Compound & Space group & experiment & Functional & Result \\
\hline
Ni4YSi2 & P4_2/mnm & - & r2SCAN & enthalpy of formation -0.6 eV per atom \\
Cd4Ag2PtRh & P4/mmm & - & r²SCAN+rVV10 & B_0 128 GPa \\
Mn5PtSn2 & P-4m2 & - & r2SCAN & magnetic moment per atom 1.3 μ_B/atom \\
CdPb2TeO6 & P2_1/c & - & r2SCAN & magnetic moment per atom 0.0 μ_B/atom \\
Ag3RbS2 & P-3m1 & - & r2SCAN & magnetic moment per atom 0.0 μ_B/atom \\
TcVCl6 & P1 & - & r²SCAN+rVV10 & enthalpy of formation -1.4 eV per atom \\
MnAl2Te4 & I-4 & - & r²SCAN+rVV10 & magnetic moment per atom 0.0 μ_B/atom \\
LuCl3 & R-3c & - & HSE06 & theoretical energy gap 6.1 eV \\
3R-In2ZnS4 & - & band gap 2.99 eV (single crystal, 91 K, optical absorption) & r²SCANh & theoretical energy gap 1.1 eV \\
Mg8O8S3 & P-4 & - & r²SCAN+rVV10 & magnetic moment per atom 0.0 μ_B/atom \\
NaHF2 & R-3m & - & HSE06 & theoretical energy gap 9.3 eV \\
CrBeLa2O6 & Fm-3m & - & r2SCAN & enthalpy of formation -3.0 eV per atom \\
Bi2SrBa3O9 & P-3m1 & - & r2SCAN & theoretical energy gap 0.7 eV \\
BaTiSe3 & C2221 & - & r2SCAN & enthalpy of formation -1.8 eV per atom \\
Co2B2O5 & C2 & - & r²SCAN+U & enthalpy of formation -2.0 eV per atom \\
NaErS2O8 & P2_1/m & - & r²SCAN0 & enthalpy of formation -2.3 eV per atom \\